Calculations on a 2D sheet of GeSe (+0.75% equibiaxial in-plane strain) with DFT-PBE yield a strain energy Es of 0.751 meV per atom and an average in-plane stress (tensile positive) of 0.366 N/m.
With DFT-PBEsol, we obtain for Cr2Te3 [R-3] a near-Fermi-level density of states (DOS, window half-width ≈ 0.2 eV) of 0.310 states/eV per atom, a spin polarization P close to the Fermi level of 82.33 % and a maximum spin magnetic moment on a single atom of 3.149 Bohr magnetons. As measured, Cr2Te3 (trigonal, Cr-deficient NiAs-type, P-31c) has an ordered moment of 2.6 μB (for Cr, neutron diffraction).
With DFT-PBEsol, we obtain for Hf3N8Sn3 [R-3m] ((11-20) biaxial strain, ε = -1%) a calculated Eg^dir of 0.166 eV.
Calculations on orthorhombic LaO4Ta with DFT-r2SCAN yield a cell length a of 3.956 Å, a b of 14.73 Å, a c-axis lattice parameter of 5.646 Å, a calculated density of 7.749 g cm⁻³, a ⟨dNN⟩ of 2.024 Å and a shortest La–neighbor distance in the first coordination shell of 2.382 Å. When it is measured, a = 3.935, b = 14.757, c = 5.633 Å (diffraction, on the paper's own axes).
With DFT-PBEsol, we obtain for N3O4Sc3Ti2 [I-4m2] a formation energy from the elements of -2.30 eV/atom.
Calculations on BaBiClO2 [Cmcm] with PET-OMat-S (machine-learned potential) (remark: without LO-TO splitting) yield an ω_max(Γ) of 545 cm-1.
With HSE06+D3(BJ)-ATM, we obtain for HfS8Sn2Zr [Pm] ((001) biaxial strain, ε = -2%) a calculated Eg^dir of 1.965 eV.
Calculations on Ag9AuIn2 [Cmmm] with r2SCAN+rVV10 yield a near-Fermi-level density of states (DOS, window half-width ≈ 0.4 eV) of 0.278 states/eV per atom.
Calculations on SnTe2Zn [P4/mmm] with DFT (LDA) yield a lowest zone-center optical phonon frequency (negative if imaginary) of -68.29 cm-1.
With DFT-PBEsol, we obtain for CoSi4Ti3 [Pm] a near-Fermi-level density of states (DOS, window half-width ≈ 0.2 eV) of 0.583 states/eV per atom.
Calculations on ScNaSn [F-43m] with PET-MAD-S 1.6 (machine-learned potential) (remark: doubtful: the cell is unstable against strain in DFT) yield an elastic stiffness c11 of 27.78 GPa, an elastic stiffness c12 of 47.09 GPa and an elastic stiffness c44 of 11.71 GPa.
With DFT (LDA), we obtain for Fe3Pt [Pm-3m] (remark: doubtful) a cell length a of 3.528 Å, a calculated density of 13.72 g cm⁻³ and a ⟨dNN⟩ of 2.494 Å. In the lab, Fe3Pt (Pm-3m) shows a = 3.72 Å.
With GFN1-xTB (tight binding), we obtain for GaB4P5 [Cm] a longitudinal sound speed in the polycrystalline material of 8.887 km s⁻¹, a polycrystalline shear wave velocity of 5.366 km s⁻¹ and a Debye temperature (elastic) of 735.5 K.
Calculations on BaMgO7Te2 [Ama2] with DFT-PBE (remark: doubtful) yield a harmonic mean of the directional hole effective masses of 1.823 m0.
Calculations on AlAs2NbTl [P-4m2] with PET-OMat-S (machine-learned potential) yield a formation energy from the elements of -0.07 eV/atom.
Calculations on HfCoNiSi2 [I-4m2] (+3.6% biaxial strain in the (110) plane, other dimensions held) with DFT-PBEsol yield a ⟨dNN⟩ of 2.407 Å, a shortest Si–neighbor distance in the first coordination shell of 2.290 Å and a maximum first-shell bond length around silicon of 2.391 Å.